DFT results

compound & symmetry & theory & K0 [GPa] & measured \\
\hline
Sc₅Si₆ & Cmmm, no. 65 & r2SCAN+rVV10 & 108 & - \\
AgInSSe & I2₁2₁2₁, no. 24 & r2SCAN+rVV10 & 58 & - \\
Fe8O9 & P-1 & r2SCAN+U & 157 & - \\
IrSiY & Pnma, no. 62 & r2SCAN+rVV10 & 156 & - \\
Au₃La₄Rh & Pmm2, no. 25 & r²SCAN & 71 & - \\
N₂Nb₃ & R-3c, no. 167 & r²SCAN & 287 & - \\
La2MgTiO6 & P21/c & r2SCAN+rVV10 & 163 & - \\
Hf3Cu4 & I4/mmm & r²SCAN & 140 & - \\
Ca₂O₁₀Si₂TiZr & P-1, no. 2 & r2SCAN+rVV10 & 130 & - \\
F₄LaRb & Pnma, no. 62 & r²SCAN & 59 & - \\
In₂Te₆Zn₃ & R3, no. 146 & r2SCAN+rVV10 & 37 & - \\
CaGa₂Pt & Cmcm, no. 63 & r²SCAN & 69 & - \\
BeN₄Si₂Zn & Pc, no. 7 & r²SCAN & 221 & - \\
antiperovskite InNSm₃ & - & r²SCAN & 86 & - \\
AlGe₃La₃ & Imm2, no. 44 & r2SCAN+rVV10 & 71 & - \\
BaRh₂Si₉ & C2/c, no. 15 & r²SCAN & 119 & - \\
AlMo₄V₅ & P4/mmm, no. 123 & r²SCAN & 200 & - \\
ZnAs2O4 & P21/c & r2SCAN+rVV10 & 40 & - \\
GeNbSb & P4/nmm, no. 129 & LDA & 144 & - \\
Cd₈P₃₂PtSi₁₆Zn₇ & I-4, no. 82 & r²SCAN & 89 & - \\
Mg2In2S5 & P3m1 & r2SCAN+rVV10 & 54 & - \\
Mg2As2O7·2H2O & P21/c & r²SCAN & 60 & - \\
Sr3Pt2Ga & Cmcm & r²SCAN & 43 & - \\
B₂C₂Y & P4/mbm, no. 127 & GGA-PBEsol & 187 & bulk modulus 116 GPa (polycrystal) \\
AgCu₂PS₄ & Pmn2₁, no. 31 & r²SCAN & 77 & - \\
Bi₂Ca₂Zn & Cmc2₁, no. 36 & r2SCAN+rVV10 & 36 & - \\
ZrNi4Sn & F-43m & r²SCAN & 180 & - \\
HfMg₂Sc₂ & P6₃/mmc, no. 194 & r²SCAN & 56 & - \\
beta-Al₂Te₃ & - & r2SCAN+rVV10 & 18 & - \\
Ni₁₃Zn₃ & Amm2, no. 38 & r²SCAN & 195 & - \\
Ba₂Bi & I4/mmm, no. 139 & r²SCAN & 23 & - \\
Ca11Cd(O2)6F12 & P1 & r²SCAN & 96 & - \\